Calculated properties

ordered GeS₀.₅Se₀.₅, sheet, biaxially strained in plane by +2.4%
functional: PBEsol
ionization potential (IP): 4.79 eV

MnNi₂Sb in P6₃/mmc
functional: SevenNet-0 (machine-learned potential)
mean atomic volume: 14.7 Å³/atom
measured: MnNi2Sb (Fm-3m): volume = 13.50 Å³/atom (diffraction)

GaAlS₃ in Cm
functional: HSE06@PBE
calculated direct band gap: 2.346 eV

Ba₂PbSn₃O₉ in P4/mmm
functional: MACE-MPA-0 (machine-learned potential)
frequency of the lowest Γ-point optical mode (negative values denote imaginary frequencies): -94.04 cm^-1

SiSn in I-4m2, at 4 GPa
functional: r2SCAN
dilatation ΔV/V: -4.927 %

GeSi₂O₆ in C2, -1% isotropic strain within the (001) plane
functional: PBE
energy relative to the unstrained structure: 0.948 meV per atom
mean in-plane stress σ_∥ (positive = tensile): -0.777 GPa

ordered In₀.₁₂₅Ga₀.₈₇₅Se₀.₈₇₅S₀.₁₂₅ in P3m1, +1.5% [11̄00]/[0001] shear strain
functional: PET-OMAD-S+D3(BJ) (machine-learned potential)
energy relative to the unstrained structure: 0.191 meV per atom
shear stress τ: 0.180 GPa

Au₃Sn in Fm3̄m, in the Au₃Pb lattice
functional: r2SCAN
mean nearest-neighbour distance: 2.982 angstrom
average nearest-neighbor distance at the 8-coordinate Sn site: 2.982 angstrom

LaAgZn in P6̄m2
functional: PET-OMat-S (machine-learned potential)
G_H: 16.85 GPa
Young's modulus E in the Hill approximation: 45.40 GPa
c11: 94.94 GPa
c12: 53.25 GPa
c13: 40.70 GPa
c33: 43.53 GPa

rock salt AgBr
functional: GW (G0W0 from LDA)
calculated VBM–CBM gap: 1.89 eV
measured: band gap = 2.5 eV (powder, UV-vis diffuse reflectance)

NiAs-type TiS, +0.75% isotropic strain within the (0001) plane
functional: LDA
(0001) out-of-plane strain: -0.526 %

ordered Ge₀.₅Sn₀.₅I₂, sheet, biaxially strained in plane by -0.75%
functional: PBE
calculated direct band gap: 2.356 eV

ordered Ti₀.₅Hf₀.₅SSe, sheet
functional: SCAN
ionization potential (IP): 6.63 eV

W2O3Te3 in Cmm2, at 4 GPa
functional: PBE
remark: doubtful
electronic density of states near the Fermi level (within about 0.2 eV): 0.089 states/eV per atom

TiMoS₄ in P2/m, +3% isotropic strain within the (001) plane
functional: PBE+D3(BJ)
lattice constant a: 5.771 angstrom
unit-cell parameter b: 3.338 angstrom
lattice parameter c: 6.117 angstrom
mass density: 4.038 g/cm^3
mean nearest-neighbour distance: 2.425 angstrom
shortest Ti–neighbor distance in the first coordination shell: 2.420 angstrom

ScInAl₂O₆ in P3̄m1
functional: PBEsol
frequency of the lowest Γ-point optical mode (negative values denote imaginary frequencies): 109.5 cm^-1

NiAg7 in Cmmm
functional: LDA
electronic density of states near the Fermi level (within about 0.2 eV): 0.350 states/eV per atom

Fe₄N in P4̄3m
functional: PBE
lattice constant a: 3.839 angstrom
mass density: 6.967 g/cm^3
mean nearest-neighbour distance: 1.777 angstrom
measured: a = 3.795 Å (cubic); Fe4N (E2_1 cubic, Pm-3m): density = 7212 kg/m³, or 7.212 g/cm³

MgMnTe₂ in P4̄m2, ε_[001] = +1.2%, uniaxial
functional: PBE
mean atomic volume: 32.7 Å³/atom

Li2Ni3NbO8 in P63mc, -3% biaxial strain in the (0001) plane
functional: PBE
maximum local spin moment: 0.713 Bohr magnetons
energy relative to the unstrained structure: 15.33 meV per atom
mean in-plane stress σ_∥ (positive = tensile): -8.346 GPa

BiAlO₃ in P6₃/mmc
functional: HSE06@PBE
calculated VBM–CBM gap: 2.50 eV

In2SbI in P63mc
functional: PBE+D3(BJ)
hole effective mass m_h* harmonically averaged over directions: 0.354 m₀
G_H: 6.27 GPa
Young's modulus E in the Hill approximation: 16.75 GPa
c11: 35.01 GPa
c12: 14.89 GPa

trigonal Li₂ZrF₆, -0.5% isotropic strain within the (0001) plane
functional: PBEsol
remark: without LO-TO splitting
highest Γ-point phonon frequency: 573 cm^-1

cubic SrRuO3 in Pm-3m
functional: MS2
remark: not the ground state
electronic density of states near the Fermi level (within about 0.2 eV): 0.223 states/eV per atom
spin polarisation near the Fermi level: -88.02 %
maximum local spin moment: 1.369 Bohr magnetons
measured: SrRuO3 (Pnma): ordered moment = 1.4 μB (for Ru, neutron powder diffraction)